C4H3Cl2NS (P21/c): theory against experiment

Volume. Calculations give 12.94 Å³/atom with DFT-LDA, 14.26 Å³/atom with r²SCAN+D3(BJ), 13.52 Å³/atom with PET-OMAD-S+D3(BJ) (machine-learned potential), 14.05 Å³/atom with rVV10, 14.48 Å³/atom with HSE06+D3(BJ) and 14.02 Å³/atom with r²SCAN+rVV10. Measurements give 15.05 Å³/atom (293 K, diffraction).